LDA predicts that the (110) surface of La3NTeSe (P21/m) (11.4 Å film) has a DOS within ~0.2 eV of E_F of 0.555 states/eV per atom.
HISS gives Ir₃Rh₅(110) surface (P4/mmm, No. 123) (thickness t = 7.6 Å) (remark: doubtful: it includes the strain energy of another functional's geometry) a surface formation energy of 3.24 J/m^2.
SevenNet-0 (machine-learned potential) gives BaAu₃Ge (P4/nmm, No. 129) (remark: doubtful: it relaxed to a cell whose proportions differ from the given one's by over 8%) a bulk modulus B_0 of 55 GPa.
r²SCAN gives HfRuRhIn (F4̄3m, No. 216) a DOS within ~0.4 eV of E_F of 0.174 states/eV per atom.
r²SCAN predicts that a neutral C vacancy (V_C) (next to 3 Si and 1 W) in WSi₂C₃ (P3m1, No. 156) (24 atoms/cell) has a DOS within ~0.4 eV of E_F of 0.346 states/eV per atom.
GGA-PBEsol gives Ti₆NO₂ (P3̄1m, No. 162) a DOS within ~0.4 eV of E_F of 0.691 states/eV per atom.
HSE06 predicts that Pd₃Au₁₂In (P4/mmm, No. 123) has a DOS within ~0.4 eV of E_F of 0.230 states/eV per atom.
GAM gives a freestanding sheet of H₃CdSI₃ (P1, No. 1) (4-layer-thick film) (remark: doubtful) an E_vac − E_VBM of 4.42 eV.
r²SCAN gives Ga substituting for Be in Be2Hf (P6/mmm) (1 in 24) a substitution energy of -0.87 eV.
r²SCAN gives TiWO₃(100) surface (C2/m, No. 12) (thickness t = 10.4 Å) a calculated VBM–CBM gap of 0.00 eV.
HSEsol predicts that GdNbO₄ (C2/c, No. 15) (remark: doubtful: the k-points may have missed a band edge, or a crossing of bands) has a calculated VBM–CBM gap of 5.10 eV. When it is measured, the band gap is 4.93 eV (monoclinic fergusonite, powder, UV-vis diffuse reflectance).
BEEF-vdW predicts that neutral H in an interstitial position (Hᵢ) in VMo₂ (I4/mmm, No. 139) (27-atom simulation cell, Mo-rich chemical potentials) (remark: doubtful: it includes the strain energy of another functional's geometry) has a defect formation energy of 0.43 eV.